## orthorhombic MoAl in Cmmm
RPBE results
calculated band gap: 0.00 eV

## tetragonal BaCu2S2 in I4/mmm, -1% axial strain in the [100] direction
RPBE results
volume: 20.3 Å³/atom
measured: unstrained BaCu2S2 (Pnma): volume = 19.51 Å³/atom (diffraction)

## Pb4SnTe5 in C2/m, +1% biaxial strain in the (100) plane, other dimensions held
PW91 results
calculated band gap: 0.55 eV
measured: Pb0.8Sn0.2Te (alloy, Fm-3m): band gap = 0.21 eV (300 K, p-type, electrolyte contact, near-surface region, capacitance-voltage extrapolation)

## rhombohedral NiAgAl2 in R3m, +3% biaxial strain parallel to (0001), zero out-of-plane strain
PW91 results
remark: doubtful
energy relative to the unstrained cell: 18.84 meV/atom

## HgS in P3121, at 4 GPa
LAK results
density of states within about 0.2 eV of the Fermi level: 0.264 states/eV per atom

## Na4MgAu in I422
PBE results
volume: 29.2 Å³/atom

## half-Heusler ScNiBi in F-43m, -0.8% biaxial strain in the (001) plane
SevenNet-0 (machine-learned potential) results
energy relative to the unstrained cell: 1.125 meV/atom
mean in-plane stress, positive in tension: -1.121 GPa

## trigonal Co2NiSi6 in P-3m1
PBE results
lattice constant a: 3.791 Å
lattice constant c: 9.350 Å
density: 4.923 g/cm³
mean distance to the nearest neighbour: 2.304 Å

## TiMoN2 in P3m1, +2.4% biaxial strain in the (0001) plane
PET-OMat-S (machine-learned potential) results
volume: 10.3 Å³/atom

## MoWO5 in Fmm2
PBE results
density of states within about 0.4 eV of the Fermi level: 0.397 states/eV per atom

## rhombohedral ordered Ta0.2Nb0.8N in R-3m
PET-OMat-S (machine-learned potential) results
bulk modulus: 274 GPa

## orthorhombic SrCu2O3 in Cmmm
SevenNet-l3i5 (machine-learned potential) results
volume: 13.6 Å³/atom

## orthorhombic Pb2ZrGeO6 in Amm2, (100) in-plane biaxial strain of -3.6%
HSE06 results
calculated smallest direct gap: 3.255 eV

## trigonal ordered Cd0.5Zn0.5Se0.5Te0.5 in P3m1, +3% biaxial strain parallel to (10-10), zero out-of-plane strain
PET-OMat-S (machine-learned potential) results
energy relative to the unstrained cell: 15.64 meV/atom
mean in-plane stress, positive in tension: 2.616 GPa

## cubic Mg4OsN4 in P-43m
PET-OMat-S (machine-learned potential) results
energy of formation: 0.07 eV/atom

## tetragonal Ba2Hf2N3F3 in P4mm
LDA results
remark: doubtful: it includes the strain energy of another functional's geometry
energy of formation: -2.40 eV/atom

## tetragonal Ge3C in P-4m2
vdW-DF-cx results
remark: doubtful
density of states within about 0.2 eV of the Fermi level: 0.090 states/eV per atom

## hexagonal Zr3Mo2Si3 in P63/mcm
MACE-MPA-0 (machine-learned potential) results
remark: without LO-TO splitting
top optical phonon: 336 cm-1

## tetragonal Li5GaN2Te in P4/mmm
LDA results
lattice constant a: 4.249 Å
lattice constant c: 7.361 Å
density: 3.248 g/cm³
mean distance to the nearest neighbour: 2.067 Å

## hexagonal RuPt in P-6m2
SCAN results
density of states within about 0.2 eV of the Fermi level: 1.320 states/eV per atom
mean Fermi velocity: 3.712 10⁵ m/s

## cubic FeRu in Pm-3m
r²SCAN results
density of states within about 0.4 eV of the Fermi level: 0.930 states/eV per atom
largest spin moment on one atom: 2.920 μB

## diamond (C)
HSE06 results
calculated band gap: 5.37 eV
measured: band gap = 5.4 eV (diamond, 298 K)

## tetragonal KN3 in P4/mmm
HSE06@PBE results
calculated band gap: 4.80 eV

## trigonal Mg3Cd3SeTe5 in P3m1, (10-10) in-plane biaxial strain of +1.2%
PET-MAD-S 1.6 (machine-learned potential) results
energy relative to the unstrained cell: 1.734 meV/atom
mean in-plane stress, positive in tension: 0.680 GPa

## YLu2AlN4 in R3m
r²SCAN results
calculated band gap: 0.58 eV

## SnGeTe2 in C2/m, R-3m order
HSE06 results
remark: doubtful: it includes the strain energy of another functional's geometry
energy relative to the C2/m order: -7.573 meV/atom

## Cs4InVP4 in I222
PBE results
shear modulus (Hill average): 5.42 GPa
Young's modulus (Hill average): 14.68 GPa
Poisson's ratio (Hill average): 0.353
longitudinal speed of sound in a polycrystal: 2.514 km/s
transverse speed of sound in a polycrystal: 1.197 km/s

## FeCoPdNi in Pmmm
SevenNet-0 (machine-learned potential) results
remark: without LO-TO splitting
top optical phonon: 224 cm-1

## hexagonal NbWTe4 in P-6m2, +1% axial strain in the [1-100] direction
rev-vdW-DF2 results
mean transverse strain: -0.256 %

## CoNiO2 in P2/m
LDA results
shortest distance from Co to its first shell of neighbours: 2.040 Å
longest distance from Co to its first shell of neighbours: 2.049 Å

## triclinic ordered Ge0.5Si0.5O2 in P1, P1-ordered, unlike-pair fraction 50%
PBE results
remark: doubtful: the cells may differ in a second way, such as a distortion that only some of them made, so their differences needn't come from the stated change
energy of formation: -2.19 eV/atom

## tetragonal ordered MgSn0.5Si0.5N2 in I-4, (001) in-plane biaxial strain of -3%
TPSS results
mean electron mass: 0.25 m_e